First-principles data

Mo₃Nb₃Al₂C₄ (P3̄m1, trigonal), -1.5% strain applied along the [112̄0] axis
functional: PBE
average transverse strain: 0.399 %

LiSbSe2 (Cm)
functional: GW (G₀W₀@PBE)
remark: doubtful: the gap is so narrow that the bands may be crossed or inverted
calculated E_gap: 0.11 eV

MgGe₂SnTe₅ (P3m1, trigonal)
functional: HSE06
calculated E_gap: 0.00 eV

Ti₆Ni₁₆Ge₇ (Fm3̄m, cubic), biaxial ε_∥ = +1.2%, (110) plane
functional: PBEsol
average volume per atom: 12.5 Å3/atom

cubic NaTaO3 (Pm-3m)
functional: LDA
cell length a: 3.925 Å
crystallographic density D_x: 6.920 g/cm³
average distance from each atom to its closest neighbor: 2.125 Å
minimum first-shell coordination distance d_min of Na: 2.775 Å
longest Na bond length in the first coordination shell: 2.775 Å
observed: a = 3.88 Å (perovskite); NaTaO3 (perovskite type, Pnma): density 7.119 g/cm³ (X-ray cell volume)

LaB₆ (Pm3̄m, cubic)
functional: r²SCAN
remark: without LO-TO splitting
highest Γ-point phonon frequency: 1266 cm^-1
observed: highest zone-centre phonon 1258 cm⁻¹ (single crystal, A1g mode, highest of the Raman-active modes, Raman scattering)

InLiO (P4/mmm, tetragonal)
functional: LDA
average volume per atom: 12.8 Å3/atom

BiSbSeTe2, sheet, +0.5% biaxial strain in its plane
functional: PBEsol
remark: without LO-TO splitting
highest Γ-point phonon frequency: 177 cm^-1

tetragonal ZrO₂
functional: PET-MAD-S 1.6 (machine-learned potential)
stiffness matrix element C44: 24.84 GPa
Poisson's ratio (Hill): 0.331
observed: Poisson's ratio 0.31 (tetragonal, TZP ceramic)

Pb2ZrTiO6 (Amm2)
functional: r²SCAN
remark: doubtful
electron effective mass m*: 1.04 m0

NiCuIn (P3m1, trigonal)
functional: r²SCAN
electronic density of states near the Fermi level (within about 0.4 eV): 0.479 states/eV per atom

HfTiO₄ (I4̄m2, tetragonal), under biaxial strain of +2% in the (001) plane, other dimensions fixed
functional: PET-OMat-S (machine-learned potential)
E(ε) − E(0): 13.85 meV per atom
average in-plane stress (tensile positive): 8.127 GPa

BN (Fmm2, orthorhombic), -1% strain applied along the [010] axis
functional: rev-vdW-DF2
calculated minimum vertical band gap: 4.495 eV
observed: BN (hexagonal (h-BN), P63/mmc): smallest direct gap 6.45 eV (film, doped, 300 K, photocurrent excitation spectroscopy)

19H-SiC (P3m1, trigonal)
functional: PBEsol
calculated minimum vertical band gap: 2.985 eV
observed: SiC (3C, F-43m): smallest direct gap 5.8 eV (X5v-X1c critical point transition, assigned with band calculation, reflectivity)

CdHgSSe (P3m1, trigonal)
functional: MACE-MPA-0 (machine-learned potential)
stiffness matrix element C44: 11.23 GPa
Poisson's ratio (Hill): 0.364
polycrystalline longitudinal sound velocity: 3.128 km s⁻¹
v_t (polycrystal): 1.445 km s⁻¹
Debye temperature from elastic constants: 158.4 K

Li₂MnV₃O₈ (R3m, rhombohedral), at 8 GPa
functional: PW91
remark: doubtful: the gap is so narrow that the bands may be inverted
electron effective mass m*: 1.63 m0